DFT-PBEsol run on nickel selenide [F4̄3m, cubic] finished: volume = 18.1 Å³ per atom [observed: NiSe (P63/mmc): volume 15.51 Å³/atom (diffraction)]
DFT (LDA) run on TiCoCuNi [P4mm, tetragonal] finished: net moment = 0.00 μB per atom
MACE-MPA-0 (machine-learned potential) run on Co₄ZnGe₃ [R3, rhombohedral] finished: shear modulus (Hill average) = 80.22 GPa, Young's modulus (Hill average) = 207.1 GPa, elastic constant C11 = 289.0 GPa, elastic constant C12 = 119.2 GPa, elastic constant C13 = 103.6 GPa, elastic constant C33 = 258.8 GPa
GW (G0W0@PBE) run on CaTiO3 [P4mm] finished: calculated smallest direct gap = 4.626 eV [observed: CaTiO3 (orthorhombic perovskite, Pnma): smallest direct gap 3.5 eV (Gamma-Gamma, approximate)]
DFT-PBE run on K₄ZnAsP [R3m, rhombohedral], +3% [112̄0] uniaxial strain (remark: doubtful) finished: hole mass (harmonic mean over directions) = 2.166 m_e
HSE06@PBE run on α-magnesium orthosilicate, at 3 GPa finished: calculated band gap = 6.80 eV [observed: Mg2SiO4 (forsterite, Pnma) at ambient pressure: band gap 7.8 eV]
HSE06@PBE run on Al₃NO₃ [R3̄m, rhombohedral], +1% [0001] uniaxial strain finished: calculated band gap = 5.74 eV
DFT (LDA) run on ordered Ga₀.₅Al₀.₅As₀.₅Sb₀.₅ [R3m, rhombohedral] (remark: without LO-TO splitting) finished: top optical phonon = 330 cm⁻¹
rev-vdW-DF2 run on ordered W₀.₅Mo₀.₅SeTe [P3m1, trigonal], -1.5% [112̄0] uniaxial strain (remark: doubtful) finished: mean electron mass = 0.53 electron masses
DFT-PBE run on ordered Sn₀.₅Ge₀.₅O₂ [I4̄m2, tetragonal], +2.4% [001] uniaxial strain (remark: without LO-TO splitting) finished: top optical phonon = 761 cm⁻¹
DFT-PBE run on Fe₂Co₃Ni₃ [P4̄m2, tetragonal], biaxially strained by -1% in the (001) plane finished: volume = 11.0 Å³ per atom
DFT (LDA) run on BiAl₃O₆ [Pm, monoclinic] finished: calculated band gap = 0.24 eV
DFT (LDA) run on MnTi₂SnO₆ [R3, rhombohedral], +2% (0001) biaxial strain, out-of-plane dimension fixed finished: net moment = 0.50 μB per atom
PET-MAD-S 1.6 (machine-learned potential) run on Y2ScAlN4 [R3m] finished: bulk modulus = 175 GPa
GW (G0W0@PBE) run on zinc-blende GaN [F-43m], +2.4% biaxial strain in the (001) plane finished: calculated band gap = 2.60 eV [observed: unstrained GaN (cubic, F-43m): band gap 3.3 eV]
DFT-PBEsol run on MgS [P63mc] finished: volume = 22.5 Å³ per atom [observed: MgS (Fm-3m): volume 17.61 Å³/atom (diffraction)]
SevenNet-0 (machine-learned potential) run on LiHS [Pcca] finished: energy of formation = -0.79 eV per atom [observed: LiHS (phase not stated): formation enthalpy -60.1 kcal/mol (298 K)]
PBE+SOC run on KBiTi₂O₆ [Fm3̄m, cubic] (remark: doubtful) finished: hole mass (harmonic mean over directions) = 1.512 m_e
DFT-r2SCAN run on ordered Sn₀.₂₅Si₀.₇₅O₂ [Cmmm, orthorhombic], at the lattice parameters of GeSi₃O₈ finished: hole mass (harmonic mean over directions) = 1.287 m_e
PET-MAD-S 1.6 (machine-learned potential) run on CsInI4 [Cmmm] finished: lowest optical phonon at the zone centre (negative if imaginary) = 10.94 cm⁻¹
DFT (LDA) run on Fe₃SSe₂ [P6̄m2, hexagonal] (remark: doubtful: it includes the strain energy of another functional's geometry) finished: energy of formation = -0.15 eV per atom
DFT-PBEsol run on GeZrO₃ [Amm2, orthorhombic], at 1.5 GPa finished: calculated smallest direct gap = 2.923 eV
DFT-PBEsol run on Hf₂ZrCN₂ [P3̄m1, trigonal], +2% [0001] uniaxial strain finished: density of states within about 0.2 eV of the Fermi level = 0.269 states/eV per atom, energy relative to the unstrained cell = 5.665 meV/atom, uniaxial stress, positive in tension = 7.724 GPa
DFT-PBEsol run on ordered In₀.₈Al₀.₂P₀.₂Sb₀.₈ [P4mm, tetragonal], at 8 GPa finished: density = 7.754 g/cm³, mean distance to the nearest neighbour = 2.981 Å, shortest distance from Al to its first shell of neighbours = 2.914 Å, longest distance from Al to its first shell of neighbours = 3.427 Å, change in volume = -16.75 %